DFT results

## strontium aluminum niobate (Sr<sub>2</sub>AlNbO<sub>6</sub>) (P4/mmm), uniaxial [001] strain of +2%, laterally clamped
HSE06 results
theoretical min. direct gap: 2.607 eV
E<sub>strain</sub>: 3.754 meV per atom
uniaxial stress (tension positive): 5.157 GPa

## Sn3Hf3C4Ge2 (Pmm2)
r²SCAN results
theoretical electronic band gap: 0.00 eV

## Sn<sub>3</sub>CdS<sub>4</sub> (Pm-3m), ε<sub>biax</sub> = -0.8% in the (001) plane
r²SCAN results
cell volume per atom: 23.1 Å3/atom

## La<sub>3</sub>PdNi<sub>2</sub> (P4/mmm)
RPA@r2SCAN results
E<sub>f</sub>: -0.32 eV/atom

## Ba<sub>9</sub>Ge<sub>4</sub>O (I4/m), under uniaxial strain of +0.5% in the [001] direction
r²SCAN results
cell volume per atom: 36.3 Å3/atom

## D019 V<sub>3</sub>Sn (P6<sub>3</sub>/mmc), ε<sub>biax</sub> = -1% in the (0001) plane
r²SCAN results
density of electronic states g(E) within roughly 0.2 eV on either side of the Fermi level: 1.197 states/eV per atom
E<sub>strain</sub>: 2.912 meV per atom
average in-plane stress (σ<sub>xx</sub> + σ<sub>yy</sub>)/2 (tensile > 0): -2.864 GPa

## TiNi<sub>2</sub>Ga (P4/mmm), ε<sub>biax</sub> = -1.6% in the (001) plane
LDA results
density of electronic states g(E) within roughly 0.2 eV on either side of the Fermi level: 0.845 states/eV per atom
average band velocity magnitude at E<sub>F</sub>: 2.920 10⁵ m/s

## CdI2-type silicon disulfide, P = 2 GPa
r²SCAN results
theoretical min. direct gap: 2.332 eV

## Ba<sub>3</sub>Sb<sub>2</sub>P (P-62m)
HSE06 results
theoretical min. direct gap: 1.294 eV

## delafossite copper aluminum oxide (R-3m), under uniaxial strain of +1% in the [0001] direction
HSE06 results
cell volume per atom: 10.0 Å3/atom
measured: unstrained CuAlO2 (R-3m): volume 10.04 Å³/atom (diffraction)

## NiTi (P31m), -2% uniaxial strain along [0001]
PET-OMat-S (machine-learned potential) results
cell volume per atom: 13.5 Å3/atom
measured: unstrained NiTi (P21/m): volume 13.70 Å³/atom (diffraction)

## Sc<sub>2</sub>Cu<sub>6</sub>Ge (C2/m), P = 6 GPa
r²SCAN results
cell volume per atom: 13.7 Å3/atom

## MgRhSi2 (P21/m)
PBEsol results
cell volume per atom: 15.9 Å3/atom

## Hg<sub>2</sub>Be<sub>4</sub>S<sub>3</sub>Se<sub>3</sub> (P3m1)
PBEsol results
conduction-band effective mass: 0.20 m₀

## Na<sub>4</sub>WO<sub>5</sub> (I4)
PBEsol results
static dielectric constant κ: 8.5

## monoclinic H2TeNF5 (P21)
r2SCAN+D3(BJ) results
cell volume per atom: 11.6 Å3/atom
measured: volume 12.69 Å³/atom (160 K, diffraction)

## Mg<sub>2</sub>Ni<sub>3</sub>Si Laves phase
MS2 results
density of electronic states g(E) within roughly 0.2 eV on either side of the Fermi level: 0.377 states/eV per atom

## CaAg<sub>2</sub>Se<sub>4</sub> (I4<sub>1</sub>/a), P = 1 GPa
LDA results
density of electronic states g(E) within roughly 0.4 eV on either side of the Fermi level: 0.338 states/eV per atom

## body-centered cubic molybdenum, ε<sub>biax</sub> = -2.25% in the (111) plane
PBEsol results
theoretical electronic band gap: 0.00 eV
measured: unstrained Mo (Im-3m): band gap 0 eV (a metal, no gap)

## ZrPdGe (P6<sub>3</sub>mc)
PBEsol+DMFT results
largest persistent d-electron local moment in the paramagnet: 0.000 Bohr magnetons
largest instantaneous d-electron local moment: 0.808 Bohr magnetons
quasiparticle mass enhancement: 1.009

## Pt<sub>5</sub>NiPdSi<sub>2</sub> (I-4m2), ε<sub>biax</sub> = +0.5% in the (001) plane
r²SCAN results
strain component in the direction normal to (001): -0.724 %

## TiCo<sub>2</sub>P<sub>2</sub> (I4/mmm)
PBEsol results
cell volume per atom: 11.7 Å3/atom

## HfWSnS<sub>6</sub> (Cm)
rev-vdW-DF2 results
avg. NN distance at the W site (6 neighbors): 2.437 Å

## TiVPd<sub>4</sub> (C2/m)
AM05 results
remark: doubtful: it includes the strain energy of another functional's geometry
E<sub>f</sub>: -0.46 eV/atom